Calculated properties

We ran DFT (r2SCAN) on Mg2CdCaSe4 (#8) ((001) in-plane biaxial strain of +1%) and found that its effective mass of electrons is 0.22 m0.
We ran DFT (r2SCAN) on ZrTiGe2 (P-6m2) (started as P3m1) and found that its density of states within about 0.2 eV of the Fermi energy is 0.217 states/eV per atom and its ΔE relative to P-6m2 is 0.31 meV atom⁻¹.
When AsAlNSb (#156) is calculated with DFT (r2SCAN), the V/N is 20.8 Å3/atom.
We ran DFT (r2SCAN) on alpha-W2C (#164) ((0001) in-plane biaxial strain of -0.8%) and found that its density of states within about 0.2 eV of the Fermi energy is 0.466 states/eV per atom, its mean carrier speed at the Fermi energy is 7.117 10⁵ m/s, its E_strained − E_unstrained is 2.088 meV atom⁻¹ and its average in-plane stress (σ_xx + σ_yy)/2 (tensile > 0) is -3.398 GPa.
When NbWN2Cl2 (#8) is calculated with PBE+D3(BJ), the density is 6.896 g/cm3, the ⟨d_NN⟩ is 2.184 Å, the unit cell dimension a is 11.16 Å, the b-axis lattice constant is 3.077 Å, the unit cell dimension c is 5.334 Å and the cell angle beta (conventional cell) is 98.90 deg.
When a sheet of Bi4S3Te3 (+0.8% biaxial strain in its plane) is calculated with PBE+D3(BJ), the E_vac − E_CBM is 5.05 eV.
When Nd2Pt3Ni4In16 (#65) is calculated with DFT-PBE, the V/N is 21.8 Å3/atom.
We ran DFT (r2SCAN) on CoNi4Cu5 (#187) (-2.25% biaxial strain in (0001), no Poisson relaxation) (remark: doubtful) and found that its density of states within about 0.2 eV of the Fermi energy is 1.004 states/eV per atom.
When a free-standing 2D crystal of GeSSe is calculated with rev-vdW-DF2 (remark: doubtful), the E_vac − E_CBM is 6.25 eV.
We ran WC on Zr3NbC4 (R-3m) (+2% biaxial strain in the (0001) plane) and found that its density of states within about 0.2 eV of the Fermi energy is 0.283 states/eV per atom.
We ran DFT-PBE on Li2Ca2Mg2O5 (#164) (in the Li2Sr2Mg2O5 lattice) (remark: without LO-TO splitting) and found that its highest phonon wavenumber at q = 0 (without LO–TO splitting) is 549 cm-1.
When ZrSnS4 (P2/m) is calculated with r2SCAN+rVV10, the minimum optical phonon frequency ω_min at the Γ point (imaginary modes negative) is 44.96 cm-1.
When rock-salt CaTe (#225) is calculated with GW (G0W0 from PBE), the theoretical minimum vertical band gap is 4.111 eV.
We ran GW (G0W0 from PBE) on zinc-blende AlN ((001) in-plane biaxial strain of -0.8%) and found that its theoretical energy band gap is 4.60 eV. Experiment gives unstrained AlN (zincblende, F-43m) a band gap of 5.34 eV.
When Pt2Ni2GeSi3 (#6) is calculated with WC (remark: doubtful: it includes the strain energy of another functional's geometry), the ΔE_f is -0.58 eV per atom.
When InB7N8 (#35) is calculated with rev-vdW-DF2, the ΔE_f is -0.82 eV per atom.
When rutile GeO2 (at a pressure of 10 GPa) is calculated with PBE+D3, the V/N is 9.4 Å3/atom. Measurements on GeO2 (P42/mnm) at ambient pressure find a volume of 9.22 Å³/atom (diffraction).
When a sheet of YInSe2Cl2 is calculated with DFT-PBE (remark: doubtful), the ionization energy is 6.56 eV.
When Hf2NbTiO8 (#25) is calculated with DFT (LDA) (remark: doubtful), the density of states within about 0.4 eV of the Fermi energy is 0.327 states/eV per atom and the spin polarisation near the Fermi level is 30.42 %.
We ran DFT-PBE on BaSrTi2O6 (#6) and found that its V/N is 12.9 Å3/atom.
When HfTiVN3 (#156) ((11-20) in-plane biaxial strain of +1.6%) is calculated with DFT (r2SCAN) (remark: doubtful), the V/N is 10.2 Å3/atom.
When MnP-type PtGe (Pnma) (+1% biaxial strain in the (001) plane) is calculated with DFT-PBE, the V/N is 17.2 Å3/atom. In experiments on unstrained PtGe (Pnma), the volume is 16.14 Å³/atom (diffraction).
We ran DFT-PBEsol on FeCo2NiB2 (#8) and found that its unit cell dimension a is 6.931 Å, its b-axis lattice constant is 4.175 Å, its unit cell dimension c is 4.937 Å, its density is 8.282 g/cm3, its ⟨d_NN⟩ is 2.101 Å and its cell angle beta (conventional cell) is 134.5 deg.
We ran DFT (LDA) on W (Im-3m) and found that its density of states within about 0.2 eV of the Fermi energy is 0.476 states/eV per atom and its mean carrier speed at the Fermi energy is 8.409 10⁵ m/s.
When baddeleyite-type TiO2 (#14) ((010) in-plane biaxial strain of -1%) is calculated with HSE03, the theoretical minimum vertical band gap is 3.437 eV. In experiments on unstrained TiO2 (anatase, I41/amd), the smallest direct gap is 3.5 eV.
We ran SevenNet-l3i5 (machine-learned potential) on Sr2TiMnO6 (#123) ((001) in-plane biaxial strain of +0.8%) (remark: not the ground state) and found that its E_strained − E_unstrained is 1.201 meV atom⁻¹ and its average in-plane stress (σ_xx + σ_yy)/2 (tensile > 0) is 2.002 GPa.
When C15 CaPd2 (at a pressure of 8 GPa) is calculated with revTPSS, the density of states within about 0.2 eV of the Fermi energy is 0.565 states/eV per atom.
We ran DFT-PBEsol on TiPdGe (#189) and found that its density is 8.244 g/cm3, its ⟨d_NN⟩ is 2.549 Å, its unit cell dimension a is 6.553 Å, its unit cell dimension c is 3.687 Å and its mean bond length between the Pd site and its 12 nearest neighbours is 2.790 Å. Experimentally, it has a = 6.603, c = 3.7 Å (X-ray diffraction).
When TaAg3 (#221) is calculated with DFT-PBE, the density of states within about 0.2 eV of the Fermi energy is 1.820 states/eV per atom, the mean carrier speed at the Fermi energy is 2.157 10⁵ m/s, the elastic tensor component C11 is 120.7 GPa, the elastic tensor component C12 is 124.5 GPa and the elastic tensor component C44 is 46.55 GPa.
We ran PET-OMAD-S (machine-learned potential) on ZrHf3Si4 (#25) and found that its ΔE_f is -0.56 eV per atom.
We ran MACE-MPA-0 (machine-learned potential) on BaSnZr2O6 (Pmm2) and found that its compression modulus is 132 GPa.
We ran DFT (LDA) on a free-standing 2D crystal of Mo2Te3S (remark: doubtful) and found that its ionization energy is 4.92 eV.